Computed values

## ordered Sc0.5Al0.5N in P4/mmm
HSEsol results
theoretical band gap: 1.7 eV

## Hf2GeSiO8 in I-4, In replacing Hf (site 1 of 2), 1 in 4
MACE-MPA-0 (machine-learned potential) results
substitution energy: 7.8 eV

## LaAlO3 in Cmcm, Zn substituting for Al (site 2 of 2), 1 in 6
DFT-PBEsol results
total spin moment per cell: 1 μB
maximum local spin moment: 0.177 μB

## InGaS3 in R32, As replacing S (site 1 of 2), 1 in 18
DFT-PBEsol results
remark: doubtful: the moment doesn't fit the electron count, so bands are partly filled on this k-mesh
total spin moment per cell: 1.125 μB
maximum local spin moment: 0.233 μB

## AgInSeS in I2_12_12_1
DFT-PBE results
average nearest-neighbor distance around S (CN = 4): 2.545 Å

## BaMg2Bi2 in P-3m1
HSE06@PBE results
theoretical maximum bandgap in the neighbourhood of the Fermi energy: 1.092 eV
theoretical energy gap between occupied and unoccupied states: 1.092 eV

## CrPS4 in C2/m
rev-vdW-DF2 results
CBM effective mass: 1.07 m0

## Co2FeAl in P4/mmm
DFT-PBEsol results
avg. Fermi velocity vF: 5.096 10⁵ m/s
maximum local spin moment: 2.861 μB
experiment: CoFe0.5Al0.5 (Pm-3m): ordered moment = 2.68 μB (film, 10 nm, for Fe, 300 K, XMCD sum rules)

## ordered CdSe0.2Te0.8 in Cm
DFT-PBEsol results
cell volume per atom: 33 Å^3/atom

## InAl5 in C2/m
DFT-PBE results
cell volume per atom: 18 Å^3/atom

## AuLaO2 in P6_3/mmc, Mg replacing La, 1 in 8
DFT-PBEsol results
lattice parameter a: 3.784 Å
lattice parameter c: 11.78 Å
average distance from the dopant site to its 6 nearest neighbors: 2.231 Å
ΔV_atom/V_atom: -3.450 %

## AlN in Fm-3m, (001) surface, 10.1 Å film
DFT (LDA) results
E_vac − E_VBM: 5.1 eV
experiment: AlN (P63mc): ionisation energy = 9.5 eV (air-exposed epitaxial film, unchanged after sputter and anneal, synchrotron ARUPS)

## NbNiSi(110) in F-43m, 4.0 Å film
DFT-PBE results
theoretical band gap: 0.0 eV

## Na3BiSe4 in I-43m, neutral Se-on-Bi antisite, 32-atom cell, from the pure elements
WC results
remark: doubtful: it includes the strain energy of another functional's geometry
E_form: 1.0 eV

## Mo4S3Se4Te in Cm
PBE+D3(BJ) results
theoretical maximum bandgap in the neighbourhood of the Fermi energy: 0.651 eV
theoretical energy gap between occupied and unoccupied states: 0.651 eV

## LuNi4P2(001) in P4_2/mnm, 7.1 Å film
DFT-r2SCAN results
electronic DOS in a window of about ±0.2 eV centered on the Fermi energy: 0.819 states/eV per atom